Calculated properties

1. Ge3Te4 (R-3m, rhombohedral): rSCAN calculated band-gap energy 0.00 eV
2. C7H8O2Te (P-1, triclinic): MVS calculated band-gap energy 2.50 eV
3. Pt4NiCuGa2 (P4/mmm): LDA (VWN) calculated band-gap energy 0.00 eV
4. Cu4CdHgSn2Te8 (Amm2), at 4 GPa: SCAN0 calculated band-gap energy 1.20 eV
5. CdHgZnTe3 (I4mm, tetragonal), at p = 1 GPa: PBEsol+D3(BJ) calculated band-gap energy 0.00 eV
6. LaIn2O4 (Cmcm, orthorhombic): DFT-HSE06 calculated band-gap energy 0.00 eV
7. PbCd2ZnSe4 (P1, triclinic), P1 site ordering, fraction of unlike pairs = 54%: DFT-HSE06 calculated band-gap energy 1.61 eV
8. PbNiC2O6 (R-3m, rhombohedral): DFT-HSE06 (remark: doubtful: two programs disagree under PBEsol) calculated band-gap energy 4.39 eV
9. ordered GeS0.5Te0.5 (R3m, rhombohedral), +0.75% biaxial strain parallel to (0001): HSE06@PBE calculated band-gap energy 0.48 eV
10. HfIr3 (Pm-3m, cubic), at p = 2 GPa: HISS+SOC calculated band-gap energy 0.00 eV
11. CrPt4Ni3 (I4/mmm, tetragonal), [001] axis strained uniaxially by -3.6%: HISS calculated band-gap energy 0.00 eV
12. HfRh5 (Cmmm, orthorhombic), lattice fixed to that of TiRh5: DFT-r2SCAN calculated band-gap energy 0.00 eV
13. Ba3MgTa2Se9 (P-3m1, trigonal): DFT-HSE06 calculated band-gap energy 0.53 eV
14. Ag2GeS3 (Cc, monoclinic), (001)-plane biaxial strain: +3%, cell clamped out of plane: MN15 calculated band-gap energy 2.98 eV [measured: unstrained Ag2GeS3 (Cmc21): band gap = 1.98 eV (optical absorption edge)]
15. Sn2MoSe2Te4 (P3m1, trigonal): rVV10 calculated band-gap energy 0.00 eV
16. Ag2VPO6 (C2/m), +1% biaxial strain in the (100) plane: DFT-HSE06 calculated band-gap energy 3.39 eV
17. Zr3S (P6322): DFT-r2SCAN calculated band-gap energy 0.00 eV
18. C6H4S4 (P21/c), at 3 GPa: HSE06+D3(BJ) calculated band-gap energy 1.87 eV
19. ordered SnSe0.75Te0.25 (Cmmm, orthorhombic), (010)-plane biaxial strain: +2.4%, cell clamped out of plane: DFT-r2SCAN calculated band-gap energy 0.00 eV
20. CaRuC (P4/nmm), at 1.5 GPa: AM05 calculated band-gap energy 0.00 eV
21. VTiAs2 (Pmc2_1, orthorhombic), lattice fixed to that of VCrAs2: DFT-r2SCAN calculated band-gap energy 0.00 eV
22. S2As2O9 (P2_1/c, monoclinic): r2SCAN+D3(BJ) calculated band-gap energy 4.89 eV
23. SrB2S4 (R-3, rhombohedral), +2% biaxial strain parallel to (0001): rSCAN calculated band-gap energy 3.35 eV
24. Mn3Co3Ni2 (Immm, orthorhombic), +3% biaxial strain parallel to (100): DFT-HSE06 calculated band-gap energy 0.00 eV
25. Sr2AgTl (P2_1/m, monoclinic): WC (remark: doubtful: it relaxed to a cell whose proportions differ from the given one's by over 8%) calculated band-gap energy 0.00 eV
26. NbVIr10 (C2/m, monoclinic), lattice fixed to that of ZrNbIr10: DFT-r2SCAN calculated band-gap energy 0.00 eV
27. ordered Hf1.5Ti0.5N (Amm2, orthorhombic), -0.5% biaxial strain parallel to (001): DFT-HSE06 calculated band-gap energy 0.00 eV
28. Ga5N2P2As (Imm2, orthorhombic), [010] axis strained uniaxially by -1%: DFT-HSE06 calculated band-gap energy 1.23 eV
29. ordered GaTe0.25Se0.75 (P6_3mc, hexagonal), [1-100] axis strained uniaxially by +1%: optB88-vdW calculated band-gap energy 0.31 eV
30. InGaAl2P2SbAs (Cm), -3% biaxial strain in the (010) plane: DFT-r2SCAN calculated band-gap energy 0.52 eV
31. Mn2Co3NiAu2N (Fmm2, orthorhombic): DFT-r2SCAN calculated band-gap energy 0.00 eV
32. MgTi3Ru4 (R-3m), +1% biaxial strain in the (0001) plane: r2SCAN+SOC calculated band-gap energy 0.00 eV